Computed values

CuOCl [Pna21] was studied in r2SCAN+D3(BJ), where its V/N equals 17.2 A^3/atom. Within DFT (PBEsol), CdCuGe2P3As [P1] is found to have a V/N of 20.9 A^3/atom. Rb2MgIBr3 [Immm] (at 4.5 GPa) was studied in PET-MAD-S 1.6+D3(BJ) (machine-learned potential), where its V/N equals 31.2 A^3/atom. Y3Pt2Hg3 [P-62m] was studied in DFT (PBEsol), where its V/N equals 22.1 A^3/atom. Ta2AlC MAX phase [P63/mmc] (at 10 GPa) was studied in CHGNet 0.3.0 (machine-learned potential), where its V/N equals 13.7 A^3/atom. Within r2SCAN+D3(BJ), tin(IV) selenide [R-3m] is found to have a V/N of 26.7 A^3/atom. As measured, SnSe2 (P-3m1) has a volume of 25.64 Å³/atom (diffraction). CaCdOS [P63mc] (+0.5% uniaxial strain along [0001]) was studied in PET-MAD-S 1.6+D3(BJ) (machine-learned potential), where its V/N equals 19.2 A^3/atom. Within HSE06+D3, beta-krypton difluoride [P42/mnm] (at 2 GPa) is found to have a V/N of 18.6 A^3/atom. Within DFT (PBEsol), MgZrPd2 [Cmmm] is found to have a V/N of 16.9 A^3/atom. TiGe3S4Se4 [P3m1] (at 1 GPa) was studied in r2SCAN+D3(BJ), where its V/N equals 20.5 A^3/atom. Within DFT (PBEsol), K3NaAu2As2 [Pm] (at 4 GPa) is found to have a V/N of 24.2 A^3/atom. Within r2SCAN+rVV10, CdI2-type nickel dioxide (uniaxial strain ε = -1.6% along [1-100]) is found to have a V/N of 9.5 A^3/atom. Within HSE06 hybrid DFT, HfPd9Sn2 [P4/mmm] is found to have a V/N of 15.9 A^3/atom. Ni3In2Se2 [R-3m] (+2% biaxial strain in the (0001) plane) was studied in MACE-MPA-0 (machine-learned potential), where its V/N equals 18.1 A^3/atom. Ti2Ir2Co2ZnGa [P-4m2] was studied in vdW-DF-C09, where its V/N equals 13.1 A^3/atom. Within HSEsol+SOC, CaLaIrZn [Amm2] (uniaxial strain ε = -1.5% along [001]) is found to have a V/N of 24.0 A^3/atom.